Computed values

r²SCAN+rVV10 run on rhombohedral Co2Cs2O5 (R-3m) finished: maximum atomic magnetic moment μ_max = 2.60 Bohr magnetons, saturation magnetization = 0.00 T
r²SCAN run on monoclinic V2PO4F (Cc) finished: maximum atomic magnetic moment μ_max = 2.13 Bohr magnetons, saturation magnetization = 0.00 T, lowest energy among non-FM spin configurations, referenced to FM = -177.1 meV per magnetic atom
HSE run on cubic ReSrO3 (Pm-3m) finished: maximum atomic magnetic moment μ_max = 1.28 Bohr magnetons, saturation magnetization = 0.00 T
r²SCAN+U run on tetragonal WSnMnO6 (P4_2nm) finished: maximum atomic magnetic moment μ_max = 4.17 Bohr magnetons, saturation magnetization = 0.55 T, lowest energy among non-FM spin configurations, referenced to FM = 3 meV per magnetic atom
r²SCAN run on rhombohedral Co3La2Te (R-3m) finished: maximum atomic magnetic moment μ_max = 1.45 Bohr magnetons, saturation magnetization = 0.00 T, magnitude of the spin polarisation of the Fermi-level density of states = 0.0 %, lowest energy among non-FM spin configurations, referenced to FM = -7 meV per magnetic atom
r²SCAN run on CrO(OH) (Pnma) finished: maximum atomic magnetic moment μ_max = 2.37 Bohr magnetons, saturation magnetization = 0.00 T, lowest energy among non-FM spin configurations, referenced to FM = -7 meV per magnetic atom
GGA-PBE run on Ba2GdBiO6 (P21/c) finished: maximum atomic magnetic moment μ_max = 6.76 Bohr magnetons, saturation magnetization = 0.00 T, lowest energy among non-FM spin configurations, referenced to FM = -1 meV per magnetic atom
r²SCAN+U run on K2NiIO6 (P1) (remark: the magnetic order is undecided) finished: maximum atomic magnetic moment μ_max = 1.10 Bohr magnetons, saturation magnetization = 0.08 T, lowest energy among non-FM spin configurations, referenced to FM = 0.0 meV per magnetic atom
r²SCAN run on K2TcO4 (I4/mmm) finished: maximum atomic magnetic moment μ_max = 0.35 Bohr magnetons, saturation magnetization = 0.00 T, lowest energy among non-FM spin configurations, referenced to FM = -40 meV per magnetic atom
r²SCAN run on cubic ordered Hf0.5Ti0.5F3 (Fm-3m) finished: maximum atomic magnetic moment μ_max = 1.35 Bohr magnetons, saturation magnetization = 0.00 T
r²SCAN run on orthorhombic ULi8P (Cmcm) (remark: the magnetic order is undecided) finished: maximum atomic magnetic moment μ_max = 2.39 Bohr magnetons, saturation magnetization = 0.17 T, magnitude of the spin polarisation of the Fermi-level density of states = 22 %, lowest energy among non-FM spin configurations, referenced to FM = 4 meV per magnetic atom
r²SCAN+U run on tetragonal ReFeNiO6 (P-42_1m) finished: maximum atomic magnetic moment μ_max = 3.97 Bohr magnetons, saturation magnetization = 0.00 T, lowest energy among non-FM spin configurations, referenced to FM = -51 meV per magnetic atom
r²SCAN run on tetragonal GaNiMn (P4/nmm) finished: maximum atomic magnetic moment μ_max = 3.86 Bohr magnetons, saturation magnetization = 0.00 T, magnitude of the spin polarisation of the Fermi-level density of states = 0.0 %, lowest energy among non-FM spin configurations, referenced to FM = -19 meV per magnetic atom
r²SCAN run on monoclinic RuTiCa2O6 (P2_1/c) finished: maximum atomic magnetic moment μ_max = 1.13 Bohr magnetons, saturation magnetization = 0.21 T, magnitude of the spin polarisation of the Fermi-level density of states = 100 %
r²SCAN+U run on tetragonal FeLi2F6 (P4_2/mnm) finished: maximum atomic magnetic moment μ_max = 3.32 Bohr magnetons, saturation magnetization = 0.00 T, lowest energy among non-FM spin configurations, referenced to FM = -1 meV per magnetic atom
r²SCAN+rVV10 run on orthorhombic EuLiF3 (Pnma) finished: maximum atomic magnetic moment μ_max = 6.77 Bohr magnetons, saturation magnetization = 1.43 T, lowest energy among non-FM spin configurations, referenced to FM = 2 meV per magnetic atom
r²SCAN+U run on Sr2AgFeO6 (I4/m) finished: maximum atomic magnetic moment μ_max = 3.14 Bohr magnetons, saturation magnetization = 0.00 T, magnitude of the spin polarisation of the Fermi-level density of states = 0.0 %, lowest energy among non-FM spin configurations, referenced to FM = -36 meV per magnetic atom
r²SCAN+rVV10 run on orthorhombic VHfF8 (Cmmm) finished: maximum atomic magnetic moment μ_max = 0.76 Bohr magnetons, saturation magnetization = 0.00 T, lowest energy among non-FM spin configurations, referenced to FM = -2 meV per magnetic atom
r²SCAN run on orthorhombic CrMnCsTe2 (Cccm) finished: maximum atomic magnetic moment μ_max = 4.20 Bohr magnetons, saturation magnetization = 0.00 T, lowest energy among non-FM spin configurations, referenced to FM = -369 meV per magnetic atom
r²SCAN run on tetragonal Co4Fe8Y (I4/mmm) finished: maximum atomic magnetic moment μ_max = 2.92 Bohr magnetons, saturation magnetization = 1.98 T, magnitude of the spin polarisation of the Fermi-level density of states = 53 %, lowest energy among non-FM spin configurations, referenced to FM = 249 meV per magnetic atom
r²SCAN run on monoclinic CuLa2TlO6 (P2_1/c) finished: maximum atomic magnetic moment μ_max = 0.95 Bohr magnetons, saturation magnetization = 0.00 T, lowest energy among non-FM spin configurations, referenced to FM = -39 meV per magnetic atom
r²SCAN run on BaTi6S8 (P-6) finished: maximum atomic magnetic moment μ_max = 0.52 Bohr magnetons, saturation magnetization = 0.01 T, magnitude of the spin polarisation of the Fermi-level density of states = 28 %, lowest energy among non-FM spin configurations, referenced to FM = -3 meV per magnetic atom
GGA-PBE run on LiCr2F6 (P-31c) finished: maximum atomic magnetic moment μ_max = 2.96 Bohr magnetons, saturation magnetization = 0.80 T, magnitude of the spin polarisation of the Fermi-level density of states = 100 %, lowest energy among non-FM spin configurations, referenced to FM = 20.7 meV per magnetic atom
r²SCAN run on tetragonal Mn3Se4 (I-42m) finished: maximum atomic magnetic moment μ_max = 4.07 Bohr magnetons, saturation magnetization = 0.86 T, magnitude of the spin polarisation of the Fermi-level density of states = 100 %, lowest energy among non-FM spin configurations, referenced to FM = 42 meV per magnetic atom
r²SCAN run on orthorhombic CuLi2O2 (Immm) finished: maximum atomic magnetic moment μ_max = 0.63 Bohr magnetons [experiment: ordered moment 0.963 μB (orthorhombic Immm, single crystal, for Cu, 2 K, single-crystal neutron diffraction)]
r²SCAN run on tetragonal In8IrGd2 (P4/mmm) finished: maximum atomic magnetic moment μ_max = 7.19 Bohr magnetons, saturation magnetization = 0.00 T, magnitude of the spin polarisation of the Fermi-level density of states = 0.0 %, lowest energy among non-FM spin configurations, referenced to FM = -29 meV per magnetic atom
r²SCAN run on orthorhombic OsKCs2O6 (Cmcm) (remark: the magnetic order is undecided) finished: maximum atomic magnetic moment μ_max = 0.80 Bohr magnetons, saturation magnetization = 0.06 T, lowest energy among non-FM spin configurations, referenced to FM = 0.0 meV per magnetic atom
r²SCAN run on tetragonal Ga3Co9Nb5Ge2 (I-4m2) finished: maximum atomic magnetic moment μ_max = 1.42 Bohr magnetons, saturation magnetization = 0.41 T, magnitude of the spin polarisation of the Fermi-level density of states = 100 %, lowest energy among non-FM spin configurations, referenced to FM = 39 meV per magnetic atom
r²SCAN+rVV10 run on tetragonal IrK2At6 (P4/mnc) (remark: the magnetic order is undecided) finished: maximum atomic magnetic moment μ_max = 0.16 Bohr magnetons, saturation magnetization = 0.00 T, magnitude of the spin polarisation of the Fermi-level density of states = 0.0 %, lowest energy among non-FM spin configurations, referenced to FM = 0.0 meV per magnetic atom
r²SCAN+U run on cubic MoAgCs2F6 (Fm-3m) finished: maximum atomic magnetic moment μ_max = 1.75 Bohr magnetons, saturation magnetization = 0.19 T, lowest energy among non-FM spin configurations, referenced to FM = 0.0 meV per magnetic atom
r²SCAN+U run on monoclinic FeCdOCl3 (P2/m) finished: maximum atomic magnetic moment μ_max = 3.56 Bohr magnetons, saturation magnetization = 0.00 T, lowest energy among non-FM spin configurations, referenced to FM = -338 meV per magnetic atom
r²SCAN run on tetragonal PtIrFe4Si2 (P-4m2) finished: maximum atomic magnetic moment μ_max = 3.06 Bohr magnetons, saturation magnetization = 1.28 T, magnitude of the spin polarisation of the Fermi-level density of states = 59 %, lowest energy among non-FM spin configurations, referenced to FM = 163 meV per magnetic atom